Computed values

Crystal	Symmetry	Case	measured	Functional	Result
TmFe2C2	Fddd	-	-	DFT (PBE)	volume 11.0 Å³/atom
TaWS4	-	2D sheet, biaxial in-plane strain ε = -3%	-	DFT-LDA	work function 6.12 eV
olivine lithium iron(II) arsenate	Pnma	-	-	DFT-LDA	energy of formation -1.65 eV/atom
V6Ni7Si16	Fm-3m	-	-	DFT (PBE)	largest spin moment on one atom 0.000 μB
W4S7Se	P3m1	-	-	DFT (PBE)	hole mass (harmonic mean over directions) 0.796 m_e
gallium monosulfide (GaS)	-	2D sheet, uniaxial strain of -1.6% parallel to the shortest primitive vector	-	SevenNet-l3i5+D3(BJ) (machine-learned potential)	energy relative to the unstrained cell 1.347 meV/atom; uniaxial stress, positive in tension -0.979 N/m
Ru2IrNiSi8	P2/m	under biaxial strain of +1% in the (001) plane	-	DFT (PBEsol)	density of states within about 0.4 eV of the Fermi level 0.428 states/eV per atom; energy relative to the unstrained cell 1.276 meV/atom; mean in-plane stress, positive in tension 1.689 GPa
alpha-germanium(II) sulfide	-	-	smallest direct gap = 1.6 eV (single crystal, room-temperature absorption)	r²SCAN+rVV10	calculated smallest direct gap 1.270 eV
MgGeO2I2	Pmm2	-	-	DFT-LDA	volume 19.9 Å³/atom
Na3CuBr4	P-43m	-	-	r2SCAN meta-GGA	shear modulus (Hill average) 3.09 GPa; Young's modulus (Hill average) 8.83 GPa; elastic constant C11 22.71 GPa; elastic constant C12 18.89 GPa; elastic constant C44 4.27 GPa
bcc tantalum metal	-	-	volume = 18.01 Å³/atom (diffraction)	DFT (PBE)	volume 18.3 Å³/atom
Ba2YNbO6	P4/mmm	-	-	SevenNet-l3i5 (machine-learned potential)	bulk modulus 128 GPa
ordered AsSbSe0.5S1.5Te	-	2D sheet	-	HSE06 hybrid DFT	calculated smallest direct gap 1.605 eV
La2LuAl3S9	Cmmm	at 6 GPa	-	DFT (PBE)	density of states within about 0.4 eV of the Fermi level 0.061 states/eV per atom
MnFe2PdNi8	Pmmm	-	-	MACE-MPA-0 (machine-learned potential)	lowest optical phonon at the zone centre (negative if imaginary) 103.1 cm⁻¹
MnPtAlSn	F-43m	cell parameters taken from MnNiAlSn	-	r2SCAN meta-GGA	net moment 0.97 μB/atom
Cs2Au2Br5Cl	Fmm2	-	-	DFT (PBE)	volume 36.8 Å³/atom
La6CdInC2	P4/mmm	under biaxial strain of +0.8% in the (110) plane	-	DFT (PBEsol)	lattice constant a 5.170 Å; lattice constant c 10.39 Å; density 6.486 g/cm³; mean distance to the nearest neighbour 2.796 Å; shortest distance from Cd to its first shell of neighbours 3.629 Å; longest distance from Cd to its first shell of neighbours 3.682 Å
cobalt monoaluminide (CoAl)	P-3m1	cell parameters taken from CoFe	-	DFT (PBEsol)	density of states within about 0.4 eV of the Fermi level 0.794 states/eV per atom; largest spin moment on one atom 0.971 μB
Ba8NBi4F	C2/m	+0.5% uniaxial strain along [001]	-	DFT-LDA	volume 36.2 Å³/atom
Re3CuZn4	Im-3m	on the lattice of Mn3CuZn4	-	DFT-LDA	density of states within about 0.4 eV of the Fermi level 0.794 states/eV per atom
ordered AlP0.5As0.25Sb0.25	Pmm2	at p = 6 GPa	-	DFT (PBEsol)	volume 21.5 Å³/atom
NbMoSSe3	P3m1	-	-	r²SCAN+rVV10	density of states within about 0.2 eV of the Fermi level 0.440 states/eV per atom
NiCu	C2/m	-	-	DFT (PBEsol)	net moment 0.13 μB/atom